How well do first-principles methods describe Zr3Ga2 (P4/mbm)?

Lattice constant a. Measurements give 7.349 Å (U3Si2 type). Calculations give 7.364 Å with PBE, 7.288 Å with PBEsol and 7.333 Å with r2SCAN.

Volume. In the lab it is 19.94 Å³/atom (diffraction). Calculations give 19.36 Å³/atom with PBEsol, 19.89 Å³/atom with HSE06, 20.1 Å³/atom with PET-OMat-S (machine-learned potential), 19.99 Å³/atom with PET-MAD-S 1.6 (machine-learned potential), 19.91 Å³/atom with r²SCAN+SOC, 19.39 Å³/atom with PET-OMAD-S (machine-learned potential), 18.82 Å³/atom with LDA, 19.93 Å³/atom with HSE03, 19.99 Å³/atom with r2SCAN, 20.18 Å³/atom with MACE-MPA-0 (machine-learned potential) and 20.06 Å³/atom with PBE.

Lattice constant c. Experiment gives 3.692 Å (U3Si2 type). Calculations give 3.698 Å with PBE, 3.704 Å with r2SCAN and 3.648 Å with PBEsol.